Calculated properties

Calculations on the ordered Hf$_{0.8}$Zr$_{0.2}$C (110) surface (I4/m, tetragonal) (5.2 Å slab) with DFT-HSE06 (remark: doubtful) yield an electron work function of 3.76 eV.
Calculations on V$_2$CoOs (P4/mmm, tetragonal) with DFT-PBEsol yield a mass per unit volume of 11.53 g/cm³, a nearest-neighbor distance averaged over all atoms of 2.542 Å, a mean separation ⟨d⟩ between cobalt and its 8 closest neighbors of 2.542 Å and a mean separation ⟨d⟩ between osmium and its 8 closest neighbors of 2.542 Å.
With DFT-r2SCAN, we obtain for the Cu$_3$Sn (311) surface (Pm-3m, cubic) (10.3 Å slab) an electron work function of 4.48 eV.
With DFT-PBEsol, we obtain for a neutral oxygen interstitial (O$_{i}$) in Ca$_3$STe$_2$ (P-3m1, trigonal) (24-atom supercell, referenced to the pure elements) a formation energy of -1.35 eV.
Calculations on Fe$_7$NiB$_4$ (Amm2, orthorhombic) with DFT-r2SCAN yield an a-axis length of 7.174 Å, a length of lattice vector b of 4.226 Å and a c of 7.193 Å.
Calculations on the (100) surface of CsCaMnCl6 (C2) (13.8 Å film) with HSE12 yield a CBM depth below vacuum of 5.84 eV.
Calculations on TiV3N2 (Imma) with mBEEF yield a density of states within about 0.4 eV of the Fermi energy of 0.805 states/eV per atom.
With optB88-vdW, we obtain for tantalum at the vanadium position (Ta$_{V}$) (site 1 of 2) in SrNb$_2$V$_2$O$_{11}$ (Cm, monoclinic) (1/4 substitution) a calculated largest energy gap near the Fermi level of 2.466 eV and a calculated HOMO-LUMO gap of 2.466 eV. Measurements on undoped SrNb2V2O11 (Cm) find a band gap of 2.01 eV (powder, UV-vis diffuse reflectance).
With DFT (LDA), we obtain for the (11-20) surface of RbAlSbH (R3m) (17.5 Å film) an E$_{vac}$ − E$_{VBM}$ of 3.88 eV.
With DFT-PBEsol, we obtain for Zr4PtAg (P4/mmm) a lowest zone-center optical phonon frequency (negative if imaginary) of 73.59 cm-1.
With DFT-HSE06, we obtain for the BaYAgSe$_3$ (110) surface (Cmcm, orthorhombic) (4.0 Å slab) an E$_{vac}$ − E$_{VBM}$ of 5.06 eV.
With DFT-r2SCAN, we obtain for the (001) surface of LiScSi2O6 (C2/c) (7.5 Å film) a specific surface energy of 1.56 J m⁻².
With DFT-PBEsol, we obtain for KSeO$_4$ (P-1, triclinic) a Voigt–Reuss–Hill shear modulus of 8.67 GPa, a modulus of elasticity (Hill average) of 22.18 GPa, a highest zone-center phonon frequency of the computed cell of 924.5 cm-1, a ν (Hill average) of 0.279, an aggregate compressional wave velocity V$_P$ of 3.135 km/s and a transverse wave speed c$_T$ in a polycrystalline solid of 1.736 km/s.
Calculations on WMoS$_2$Se$_2$ (Pmc2$_1$, orthorhombic) with r2SCAN+rVV10 yield a harmonic average of the effective mass of holes over crystal directions of 0.844 m₀.
With DFT-PBEsol, we obtain for ZrMo$_2$SiC$_4$ (P3m1, trigonal) a density of states within about 0.2 eV of the Fermi energy of 0.336 states/eV per atom, a Voigt–Reuss–Hill shear modulus of 73.71 GPa, a modulus of elasticity (Hill average) of 197.3 GPa, an elastic stiffness constant C$_{11}$ of 348.9 GPa, an elastic stiffness constant C$_{12}$ of 221.5 GPa and an elastic stiffness constant C$_{13}$ of 104.1 GPa.
With DFT-PBEsol, we obtain for the Mg$_2$ZnN$_2$ (100) surface (I4/mmm, tetragonal) (4.7 Å slab) an electron work function of 3.93 eV.